vdW-DF3-opt2 predicts that the (100) surface of avogadrite (KBF4) (13.0 Å film) has an IP of 8.2 eV.
DFT (r2SCAN) gives the (11-20) surface of CsSrBr3 (space group R3c, #161) (16.7 Å film) an IP of 6.9 eV.
DFT (PBEsol) gives the (001) surface of rock-salt SrPo (13.5 Å film) an IP of 4.4 eV.
DFT (PBEsol) predicts that the (001) surface of Bi3GaO6 (space group P21/c) (16.2 Å film) (remark: doubtful: the cells may differ in a second way, such as a distortion that only some of them made, so their differences needn't come from the stated change) has an IP of 5.0 eV.
DFT (r2SCAN) gives the (0001) surface of NiGeO3 (space group R-3, #148) (13.6 Å film) an IP of 5.4 eV.
DFT-LDA gives the (001) surface of CoAsTe (space group P213, #198) (5.9 Å film) an IP of 4.8 eV.
DFT (PBEsol) predicts that the (100) surface of In4S3Se3 (space group C2) (19.6 Å film) has an IP of 5.9 eV.
WC gives the (001) surface of pyrite-type ZnO2 (7.3 Å film) an IP of 5.1 eV.
HSE12 predicts that a (010) film of MgSiPAs (about 8 Å thick ({110} on the underlying tetragonal axes)) has an IP of 5.8 eV.
mTASK gives the (110) surface of CsPbI3 (space group Cmcm, #63) (9.0 Å film) an IP of 5.9 eV. In the lab, CsPbI3 (orthorhombic perovskite, Pnma) shows an ionisation energy of 6.25 eV (film, UPS with fitted band onset).
rVV10 predicts that a 2D sheet of GaSF (space group Pnnm, #58) (3 layers) has an IP of 8.4 eV.
DFT (r2SCAN) gives the (010) surface of In2AlAs3 (space group Imm2) (18.9 Å film) an IP of 5.2 eV.
AM05 gives the (110) surface of AlN (space group P42/mnm, #136) (9.4 Å film) an IP of 5.5 eV. Experiment gives AlN (P63mc) an ionisation energy of 9.5 eV (air-exposed epitaxial film, unchanged after sputter and anneal, synchrotron ARUPS).
DFT (r2SCAN) predicts that the (110) surface of KBaHgSb (space group F-43m, #216) (8.7 Å film) has an IP of 3.1 eV.
HSE12s predicts that the (010) surface of AgCdInSe3 (space group Cm, #8) (10.7 Å film) has an IP of 6.2 eV.
HISS predicts that the (10-10) surface of InSbTe2 (space group R-3m, #166) (6.4 Å film) has an IP of 5.1 eV.
DFT-LDA gives the (010) surface of VCoNi2Si5 (space group Imm2) (3.8 Å film) an IP of 4.7 eV.
DFT (PBEsol) predicts that the (100) surface of La5PAs4 (space group Immm, #71) (4.3 Å film) has an IP of 3.5 eV.
r2SCAN+D3(BJ) gives the (100) surface of Ca2MgAsSb (space group Cmc21, #36) (6.6 Å film) an IP of 4.0 eV.
DFT (r2SCAN) predicts that the (100) surface of MnGe4Se5 (space group I4, #79) (8.7 Å film) has an IP of 4.3 eV.
DFT (r2SCAN) predicts that the (001) surface of Sc2InN3 (space group Cmcm, #63) (4.5 Å film) has an IP of 4.2 eV.
HISS gives the (110) surface of MgSO4 (space group I41/amd, #141) (7.0 Å film) an IP of 10.0 eV.
DFT (PBEsol) predicts that a neutral P monovacancy in a sheet of ZnPS3 (30-atom cell) (remark: doubtful) has an IP of 5.2 eV.
hybrid DFT (HSE06) predicts that a Pb substitutional on Sb in a sheet of CoSb2O3Br2 (25% Pb) (remark: not the ground state; doubtful) has an IP of 6.9 eV.
r2SCAN+D3(BJ) predicts that a sheet of ReSTe (space group P-1) (3 layers) has an IP of 5.1 eV.
WC gives the (010) surface of CdTe (space group Pbca, #61) (4.6 Å film) an IP of 5.7 eV. In experiments on CdTe (phase not stated), the ionisation energy is 5.78 eV (photothreshold).
DFT (r2SCAN) predicts that the (100) surface of MgGa2GeN4 (space group I-42m, #121) (11.4 Å film) has an IP of 6.1 eV.
WC predicts that a (001) film of AgBS2 (about 9 Å thick (on the ordered crystal's own axes)) has an IP of 5.9 eV.
PBEsol+D3(BJ) gives the (100) surface of InAl4P2As3 (space group Imm2) (8.0 Å film) an IP of 5.1 eV.
DFT (r2SCAN) gives the (010) surface of Ba2Se3 (space group P-1) (19.6 Å film) an IP of 3.5 eV.
hybrid DFT (HSE06) predicts that the (10-10) surface of MgHfN2 (space group R-3m) (5.5 Å film) has an IP of 4.3 eV.
TASK predicts that the (11-20) surface of InAl3BAs5 (space group R3m, #160) (5.9 Å film) has an IP of 4.8 eV.